Compound  Symmetry  Case  Theory  Remark  Result  observed
filled skutterudite Fe4P12Pr  -  -  HSE06+D3  -  unit-cell parameter a 7.650 Å  a = 7.815 Å (X-ray diffraction)
K2CuGa3Se6  C2/c  -  BLYP  -  average volume per atom 29.1 Å³ per atom  volume = 26.18 Å³/atom (293 K, diffraction)
Ba3ClO10P3  No. 29  -  r2SCAN+D3  -  average volume per atom 16.4 Å³ per atom  volume = 16.64 Å³/atom (293 K, diffraction)
half-Heusler NiSnTi  -  -  r2SCANh  -  computed Eg 0.87 eV  -
AuI3Rb  No. 12  structure relaxed with r2SCAN+rVV10  r2SCAN+rVV10 with independent particles and HSE06's gap, where absorption reaches 1 per μm  by direct transitions alone, 0.07 eV above the indirect gap  computed optical bandgap (Eg^opt) 0.94 eV  band gap = 1.11 eV (distorted double perovskite, monoclinic, powder absorption spectroscopy)
Pb3Bi(PO4)3  Cc  -  optB88-vdW  -  unit-cell parameter a 10.451 Å; b lattice parameter 14.747 Å; c 9.043 Å; β 125.19 deg  -
CsSe3YZn  No. 63  structure relaxed with r2SCAN+rVV10  G0W0 from PBE  -  computed Eg^dir 3.59 eV  optical gap = 2.29 eV (orthorhombic, (001) face)
rocksalt EuSe  No. 225  -  r2SCANh  -  modulus of elasticity in shear (isotropic) 32.8 GPa; E_iso 79.4 GPa; ν_iso 0.209; elastic modulus C11 114 GPa; elastic modulus C12 11.1 GPa; elastic modulus C13 11.1 GPa  C11 = 116 GPa (cubic, 77 K), C12 = 12 GPa (cubic, 77 K)
B6P  No. 166  -  SCAN  -  longitudinal velocity of sound 13.6 km s⁻¹; shear-wave speed 8.89 km s⁻¹; ΘD 1413 K  Debye temperature = 1160 K (boron carbide type, from elastic constants, sound velocities)
S3SnZr  No. 62  -  HSEsol  -  unit-cell parameter a 9.245 Å; b lattice parameter 3.697 Å; c 13.807 Å  a = 9.188, b = 3.717, c = 13.839 Å (295 K, diffraction, on the paper's own axes)
rocksalt AgBr  -  -  r2SCANh  without LO-TO splitting  highest optical phonon frequency at Γ 81 cm⁻¹  highest zone-centre phonon = 79 cm⁻¹ (290 K, far-infrared reflection)
beta-K2SO4-type Ba2O4Si  -  -  DFT (PBE)  -  ΔEf -2.98 eV per atom  formation enthalpy = -2297 kJ/mol (298 K, calorimetry)
åkermanite (Ca2MgO7Si2)  -  -  revPBE+D3  -  elastic modulus C33 154 GPa; elastic modulus C44 26.8 GPa; elastic modulus C66 58.4 GPa  C33 = 151 GPa (295 K, piezoelectric resonance), C44 = 30 GPa (295 K, piezoelectric resonance), C66 = 54 GPa (295 K, piezoelectric resonance)
GaLiSe2  No. 33  -  B3LYP  -  computed Eg 3.25 eV  band gap = 3.66 eV (at 80 K, from the optical absorption edge, on a single crystal)
cubic Laves phase Ir2Y  -  -  DFT (PBEsol)  -  average volume per atom 17.5 Å³ per atom  volume = 17.58 Å³/atom (diffraction)
elpasolite AgBiBr6Cs2  -  -  rev-vdW-DF2  -  modulus of elasticity in shear (isotropic) 9.69 GPa; E_iso 25.8 GPa; ν_iso 0.332; elastic modulus C11 44.3 GPa; elastic modulus C12 16.2 GPa; elastic modulus C13 16.2 GPa  Young's modulus = 22.6 GPa, C11 = 44.52 GPa (single crystal, inelastic X-ray scattering), C12 = 19.4 GPa (single crystal, 293 K, Brillouin light scattering)
CdCl2-type I2Ni  -  structure optimized with r2SCAN+rVV10+U  r2SCAN+U+rVV10 with independent particles and HSE06's gap, where absorption reaches 1 per μm  by direct transitions alone, 0.37 eV above the indirect gap  computed optical bandgap (Eg^opt) 2.73 eV  band gap = 1.8 eV (single crystal, 100 K, photoconductivity)
cubic FeGe  -  -  OFR2  -  average volume per atom 12.2 Å³ per atom  volume = 12.89 Å³/atom (diffraction)
tetragonal Mn2B  I4/mcm  -  BLYP  -  ΔEf -0.27 eV per atom  formation enthalpy = -91.6 kJ/mol (tetragonal, 298 K)
Cs2Ge3S8Zn  No. 14  structure relaxed with r2SCAN+rVV10  hybrid DFT (HSE06)  it relaxed far from the starting structure  computed Eg^dir 3.27 eV  -
rhodochrosite (MnCO3)  R-3c  -  PBE+D3  D3 may have made this false; in its own antiferromagnetic order  net magnetization 0.00 μB per atom  -
rocksalt MgO  -  -  DFT (PBEsol)  -  modulus of elasticity in shear (isotropic) 126 GPa; E_iso 298 GPa; ν_iso 0.185; elastic modulus C11 293 GPa; elastic modulus C12 89.9 GPa; elastic modulus C13 89.9 GPa  shear modulus = 132 GPa (periclase, 298 K, polycrystalline average), Young's modulus = 332 GPa (298 K, Irtran 5), Poisson's ratio = 0.175 (cubic, polycrystal, 293 K), C11 = 294 GPa (periclase, single crystal, 298 K, adiabatic), C12 = 93 GPa (periclase, single crystal, 298 K, adiabatic)
Re4Si7  Cm  -  PBE+D3  -  average volume per atom 13.5 Å³ per atom  -
MnSn2  No. 140  -  hybrid DFT (HSE06)  -  ΔEf 0.03 eV per atom  formation enthalpy = -27.4 kJ/mol (tetragonal, 298 K)
As2Fe2Sr  No. 139  -  vdW-DF2  the same as without the splitting, since it is a metal in vdW-DF2  highest zone-center phonon frequency with LO-TO splitting 233 cm⁻¹  -
LiH  Fm-3m  -  RPBE  without LO-TO splitting  highest optical phonon frequency at Γ 551 cm⁻¹  highest zone-centre phonon = 590.4 cm⁻¹ (zone-centre TO phonon)
Br3In  No. 12  -  DFT (r2SCAN)  -  unit-cell parameter a 6.816 Å; b lattice parameter 11.798 Å; c 6.942 Å; β 108.43 deg  a = 6.646, b = 11.641, c = 6.633 Å (diffraction, on the paper's own axes)
cubic perovskite CaCl3Cs  No. 221  -  DFT-LDA  -  average volume per atom 28.9 Å³ per atom  -
rocksalt FNa  No. 225  -  DFT-LDA  -  modulus of elasticity in shear (isotropic) 37.6 GPa; E_iso 93.6 GPa; ν_iso 0.246; elastic modulus C11 134 GPa; elastic modulus C12 25.0 GPa; elastic modulus C13 25.0 GPa  shear modulus = 31.4 GPa, Young's modulus = 76 GPa, Poisson's ratio = 0.236 (isotropic average of measured elastic constants), C11 = 97 GPa (cubic, single crystal, 298 K), C12 = 24.2 GPa (single crystal)
lacunar spinel AlS8V4  No. 216  -  DFT (PBE)  -  unit-cell parameter a 9.686 Å  a = 9.656 Å (X-ray powder diffraction)
C54 Si2Ti  No. 70  -  rVV10  -  ΔEf -0.42 eV per atom  formation enthalpy = -170.9 kJ/mol (powder, high-temperature calorimetry)
hexagonal CuS  -  -  PET-OMAD, harmonic, on a structure that the potential relaxed and DFT didn't  without LO-TO splitting  highest optical phonon frequency at Γ 444 cm⁻¹  CuS (hexagonal covellite, P63/mmc): highest zone-centre phonon = 474.6 cm⁻¹ (powder, nanostructure, Raman spectroscopy)